Computed values

When In2Ga3P5 (Cm) (uniaxial strain ε = +1.2% along [010]) is calculated with GLLB-SC, the calculated band gap is 2.07 eV. As measured, Ga0.6In0.4P (alloy, F-43m) has a band gap of 1.85 eV (approximate, 30-35 nm film made by In ion implantation into GaP(111) and annealing).
When SnGe2C (P3m1) is calculated with rev-vdW-DF2, the calculated band gap is 0.00 eV.
We ran evGW0@r2SCAN on K2MnGeF6 (R-3) (-2% isotropic strain within the (0001) plane) and found that its calculated band gap is 5.60 eV.
When In4BSb2As3 (R3m) is calculated with DFT-HSE06, the calculated band gap is 0.00 eV.
When Ti2Pb3 (Fdd2) is calculated with DFT-PBEsol, the calculated band gap is 0.00 eV.
When Cu2SiSe3 (Cc) is calculated with LC-ωPBE, the calculated band gap is 6.21 eV.
We ran GW (G0W0 from PBE) on Sc2RuIr (Fm-3m) and found that its calculated band gap is 0.00 eV.
We ran DFT-r2SCAN on Hf3Fe4Sn (R-3m) and found that its calculated band gap is 0.56 eV.
We ran M06-HF on CuAsN2 (I-42d) (in the CuPN2 lattice) and found that its calculated band gap is 9.65 eV.
When Ti4Ru6Bi2SbAs (Cm) is calculated with DFT-HSE06, the calculated band gap is 0.86 eV.
We ran SOGGA11-X on Mg3Hg2STe4 (R3m) (+1% uniaxial strain along [1-100]) and found that its calculated band gap is 2.89 eV.
When PdCuSn4 (P4/mmm) is calculated with vdW-DF3-opt1, the calculated band gap is 0.00 eV.
We ran DFT-PBEsol on Ge3Si (P21/m) (+2% biaxial strain in the (001) plane, other dimensions held) and found that its calculated band gap is 0.00 eV.
When BaZrF6 (Fm-3m) (-1.5% isotropic strain within the (110) plane) is calculated with DFT-r2SCAN, the calculated band gap is 7.75 eV.
When Sr2Sn3O8 (C2/m) is calculated with GW (G0W0 from PBEsol), the calculated band gap is 4.16 eV.
We ran MN12-SX on PbSi5CGe5 (P3m1) and found that its calculated band gap is 0.00 eV.
When Ge4SO7 (R3) is calculated with DFT-HSE06, the calculated band gap is 1.49 eV.
When Ni2PtAl3 (P3m1) (-1% isotropic strain within the (10-10) plane) is calculated with rVV10, the calculated band gap is 0.00 eV.
When Pb5SnS5Se (Pm) (uniaxial strain ε = +1% along [100]) is calculated with DFT-HSE06, the calculated band gap is 0.69 eV.
When CdGaAlSe3Te (P1) is calculated with DFT-PBEsol, the calculated band gap is 1.54 eV.
We ran PBEsol+SOC on U2Pt2Sn (P4/mbm) and found that its calculated band gap is 0.00 eV. As measured, U2Pt2Sn (P42/mnm) has a band gap of 0 eV (a metal, no gap).
We ran DFT-HSE06 on NiRe2O8 (P-3) (parallel magnetic moments) and found that its calculated band gap is 4.65 eV.
We ran PBEsol+D3 on CF4 phase II (at 4 GPa) and found that its calculated band gap is 10.97 eV.
We ran DFT-HSE06 on KCdInCl6 (P312) and found that its calculated band gap is 5.07 eV.